Formula & Symmetry & Method & Second-order elastic constant C$_{11}$ [GPa] & Second-order elastic constant C$_{12}$ [GPa] & Second-order elastic constant C$_{13}$ [GPa] & Second-order elastic constant C$_{33}$ [GPa] & Second-order elastic constant C$_{44}$ [GPa] & experiment \\
\hline
Be & P6$_{3}$/mmc, No. 194 & r²SCAN & 330 & 27.5 & 2.9 & 401 & 174 & C11 = 292.3 GPa (hcp, single crystal), C12 = 26.7 GPa (hcp, single crystal), C13 = 14 GPa (single crystal, 300 K), C33 = 336.4 GPa (single crystal, 298 K, adiabatic), C44 = 154.9 GPa (hcp, single crystal, 298 K) \\